formula; symmetry; system; method; volume per atom [Å³ per atom]; measured
AuIn2SnBi; P3m1; -; MACE-MPA-0 (machine-learned potential); 28.4; -
MgBaSe2; P6_3/mmc; -; MACE-MPA-0 (machine-learned potential); 28.2; -
NaMgBN2; I-4m2; -; r²SCAN; 14.7; -
AlGaZn2Zr2; P-6m2; -; GGA-PBEsol; 16.9; -
SnTi4GeAs2Te4; I-42m; at 6 GPa; HSE06+D3(BJ); 18.0; -
Mo3Ti2Nb; Amm2; -; HSE; 16.0; -
WMoTa2N4; Amm2; -; GGA-PBEsol; 10.3; -
InSiS3; P-31m; -; r²SCAN+D3(BJ); 21.8; -
SnHfGe2O8; C2/m; -; AM05; 11.0; -
CuF2; Cmce; -; r²SCAN+rVV10; 11.1; CuF2 (P21/c): volume 11.45 Å³/atom (diffraction)
Ta6TeS3; Amm2; -; r²SCAN+D3(BJ); 18.9; -
WVO5; Amm2; -; GGA-PBEsol; 12.4; -